First-principles data

crystal & space group & case & experiment & theory & remark & result \\
\hline
Pt3Zn3Al2 & R3m & - & - & DFT-PBEsol & - & density 10.92 g/cm³; mean distance to the nearest neighbour 2.488 Å; lattice constant a 4.125 Å; lattice constant c 25.85 Å; mean distance from the Al site to its first shell of neighbours 2.670 Å \\
Hf1 Mn1 O6 Sr2 & No. 123 & +4.5% uniaxial strain along [100], other dimensions held & - & DFT-PBEsol & not the ground state & largest spin moment on one atom 2.759 μB; energy relative to the unstrained cell 22.45 meV/atom; uniaxial stress, positive in tension 12.10 GPa \\
Ba1 Mn1 Sb2 & No. 139 & +1.2% biaxial strain in the (100) plane & Ba1 Mn1 Sb2 (I4/mmm): ordered moment 3.95 μB (for Mn, at 4 K, by neutron diffraction, on a single crystal) & DFT-PBEsol & - & largest spin moment on one atom 3.640 μB; energy relative to the unstrained cell 1.867 meV/atom; mean in-plane stress, positive in tension 0.907 GPa \\
MnS & P63/mmc & at 5 GPa & MnS (α, Fm-3m) at ambient pressure: ordered moment 5 μB (for Mn, 4.2 K) & DFT-r2SCAN & - & density of states within about 0.2 eV of the Fermi level 0.102 states/eV per atom; largest spin moment on one atom 3.497 μB \\